Calculated properties

Rh4CoGa5(1 1 0) slab in P4/mmm, film thickness 6.3 Å
functional: r2SCAN
magnetic moment: 0.09 μB per atom

fergusonite YNbO4 in C2/c, Cd substituting for Nb, 1 in 4
functional: HSE06
substitution energy: 12.64 eV

Zr6C5O in C2/m
functional: r2SCAN
volume: 12.9 Å³ per atom

Ca2RhNiGe2 in P-4m2, V_Ca (q = 0) center, 24-atom supercell
functional: r2SCAN+rVV10
density of states within about 0.4 eV of the Fermi level: 0.721 states/eV per atom

YZr3C2S2 in P3m1, Si_C center (next to 6 Zr), 1/8 substitution
functional: r2SCAN
lattice constant a: 3.530 Å
lattice constant c: 12.45 Å
mean distance from the doped site to its 6 nearest neighbours: 2.540 Å
change in volume per atom: 3.066 %

InTe in R-3m
functional: HSEsol
theoretical band gap: 0.87 eV
expt.: InTe (I4/mcm): band gap = 0.22 eV (polycrystal, optical absorption)

Ta6VC7 in R-3m
functional: MACE-MPA-0 (machine-learned potential)
elastic constant C44: 233.1 GPa
Poisson's ratio (Hill average): 0.257

MgHfZr6 in P4/mmm, Mg_Zr (q = 0) center (next to 4 Hf and 8 Zr), 32-atom cell, μi = μi(pure element)
functional: r2SCAN-L
remark: doubtful: it includes the strain energy of another functional's geometry
formation energy: 0.23 eV

BaLaPt8B2 in P6/mmm, B_Pt (q = 0) center (6-fold site), 36-atom supercell
functional: PBEsol
density of states within about 0.4 eV of the Fermi level: 0.382 states/eV per atom

Ti6C5F in C2/m, V_Ti (q = 0) center (site 1 of 2), 36-atom supercell
functional: r2SCAN
density of states within about 0.4 eV of the Fermi level: 0.253 states/eV per atom

MgVO3 in Cmcm, Si_Mg center, 1/6 substitution
functional: PBEsol
remark: doubtful: the moment doesn't fit the electron count, so bands are partly filled on this k-mesh
net spin moment of the cell: 7.486 μB
largest spin moment on one atom: 1.424 μB

PtAgBi2 in P-3m1, (10-10) surface, 11.5 Å film
functional: WC
theoretical band gap: 0.00 eV